Simulation summary

Al1 Ca1 O4 Pr1 in Cmcm by DFT-r2SCAN => ΔH_f -3.46 eV atom⁻¹
Bi1 La31 in Pm-3m by DFT-r2SCAN => ΔH_f -0.05 eV atom⁻¹
Mg1 Pt2 in I4_1/amd by DFT-r2SCAN => ΔH_f -0.72 eV atom⁻¹
monoclinic Li2ZrO3 in C2/c by PBE0 => ΔH_f -2.85 eV atom⁻¹; vs expt.: formation enthalpy -1762 kJ/mol (298 K, Kubaschewski's thermochemical tables)
Cd3TeS2 in Fdd2 by DFT-HSE06 => ΔH_f -0.69 eV atom⁻¹
Sr3PbMgO6 in R-3c, no spin by DFT-r2SCAN => ΔH_f -2.50 eV atom⁻¹
Mn3 Pd7 in C2/m by revTPSS => ΔH_f -0.27 eV atom⁻¹
Au8 S16 Sc7 V1 in C2/m by r2SCANh => ΔH_f -1.37 eV atom⁻¹
C2 Cr1 U1 in Pnma by DFT-r2SCAN => ΔH_f -0.21 eV atom⁻¹
Sb1 Sc2 Te1 in R-3m by r2SCAN+rVV10 => ΔH_f -1.25 eV atom⁻¹
As7 Cu20 O40 Se1 in P1 by r2SCAN+U => ΔH_f -1.03 eV atom⁻¹
Fe1 Pd7 in I4/mmm by DFT-r2SCAN => ΔH_f -0.11 eV atom⁻¹
orthorhombic neodymium orthoferrite by DFT-r2SCAN => ΔH_f -2.76 eV atom⁻¹; vs expt.: formation enthalpy -1360 kJ/mol (compiled experimental thermochemistry)
La3 Ni6 Si2 in Im-3m by DFT-r2SCAN => ΔH_f -0.48 eV atom⁻¹
SrCaCrNbO6 in Pc by DFT-PBEsol => ΔH_f -2.82 eV atom⁻¹
Pt1 Rh2 Sn4 in R-3m by DFT-r2SCAN => ΔH_f -0.46 eV atom⁻¹